DFT-PBEsol run on orthorhombic Cd₂ZnSe₂Te [Immm, orthorhombic] finished: cell volume per atom = 22.5 Å³/atom
PET-OMat-S (machine-learned potential) run on monoclinic FeCo₂S₄ [C2/m, monoclinic] finished: cell volume per atom = 13.7 Å³/atom
DFT-r2SCAN run on orthorhombic LaAg₂ [Imma, orthorhombic] finished: cell volume per atom = 24.3 Å³/atom
MACE-MPA-0 (machine-learned potential) run on monoclinic Zr₂VN₃ [C2/m, monoclinic], under biaxial strain of +2% in the (001) plane finished: cell volume per atom = 11.7 Å³/atom
PET-OMAD-S (machine-learned potential) run on MgHg3ZnTe5 [Imm2], -0.75% biaxial strain in the (100) plane finished: cell volume per atom = 32.7 Å³/atom
PBE+U run on monoclinic MgVF₅ [C2/c, monoclinic] finished: cell volume per atom = 12.9 Å³/atom
SevenNet-0 (machine-learned potential) run on orthorhombic ordered Zr₀.₅Ti₀.₅O₂ [Pmc2₁, orthorhombic] finished: cell volume per atom = 19.1 Å³/atom
DFT-PBEsol run on Au [Fm-3m] finished: cell volume per atom = 17.2 Å³/atom [experiment: volume 16.96 Å³/atom (diffraction)]
DFT-r2SCAN run on orthorhombic ordered Sn₀.₅Ge₀.₅O₂ [Pnc2, orthorhombic], under biaxial strain of -1.5% in the (001) plane finished: cell volume per atom = 10.4 Å³/atom
DFT-PBE run on orthorhombic MoCoB [Pnma, orthorhombic] finished: cell volume per atom = 10.2 Å³/atom [experiment: volume 10.26 Å³/atom (diffraction)]
DFT-PBEsol run on anatase-type tin(IV) oxide [I4₁/amd, tetragonal], [110] axis strained uniaxially by -3% finished: cell volume per atom = 13.7 Å³/atom [experiment: unstrained SnO2 (P42/mnm): volume 11.91 Å³/atom (diffraction)]
PBE+D3(BJ) run on trigonal Hf₂ZrS₆ [P3̄m1, trigonal] finished: cell volume per atom = 21.7 Å³/atom